Calculated properties

With HSE06, we obtain for InKTe2 [I4/mcm, tetragonal] a calculated electronic band gap of 1.72 eV.
Calculations on Cu2Sb [P4/nmm, tetragonal] with r²SCAN yield a ΔH_f of 0.03 eV atom⁻¹. In the lab, Cu2Sb (P4/nmm) shows a formation enthalpy of -12 kJ/mol, or -0.04 eV/atom (thermochemical compilation).
With r²SCAN, we obtain for BeFeSi [P3212, trigonal] a density of 5.37 g cm⁻³, an energy relative to competing phases of 10 meV per atom and a cohesive energy (E_coh) of 4.64 eV atom⁻¹. Measurements on BeFeSi (Γ) find a density of 5.13 g/cm³.
With r²SCAN, we obtain for CuAgRbF5 [C2/c, monoclinic] a ΔH_f of -1.97 eV atom⁻¹.
With DD-r2SCANH, we obtain for MgNaN [P-421m, tetragonal] a DD-r2SCANH minimum direct gap minus fundamental gap of 0.02 eV.
With r²SCAN, we obtain for PtCeSi2 [P4/nmm, tetragonal] a net magnetic moment μ of 0.00 μ_B/atom.
With r²SCAN, we obtain for Ga3Li2 [I41/amd, tetragonal] a density of 4.49 g cm⁻³, an energy relative to competing phases of 6 meV per atom, a cohesive energy (E_coh) of 2.66 eV atom⁻¹ and a DOS at the Fermi level of 0.24 per eV per atom.
With HSE06, we obtain for PtAgBr5 [P-1, triclinic] a calculated electronic band gap of 1.37 eV.
Calculations on Zr3Ta2BeSi3 [P63/mcm] (no spin) with r²SCAN yield a density of 8.15 g cm⁻³, a cohesive energy (E_coh) of 6.34 eV atom⁻¹ and a DOS at the Fermi level of 0.40 per eV per atom.
Calculations on AlNi2Mn3 [P4/mmm, tetragonal] with r²SCAN yield a highest magnetic moment on any atom of 3.72 Bohr magnetons, a net magnetization of 0.74 T, an absolute spin polarisation at the Fermi level of 28 % and a min(E_non-FM) − E_FM of -122 meV per magnetic atom.
With r2SCAN+U, we obtain for Mn2SiO4 [I-42d, tetragonal] an altermagnetic (AM) stabilisation energy ΔE = min(E_non-AM) − min(E_AM) of 17.2 meV per magnetic atom, an average AM spin splitting of 0.026 eV and a largest altermagnetic splitting between spin-up and spin-down bands of 0.29 eV.
Calculations on CsCaCuC4 [I-4m2] with HSE06 yield a calculated smallest direct gap of 3.78 eV.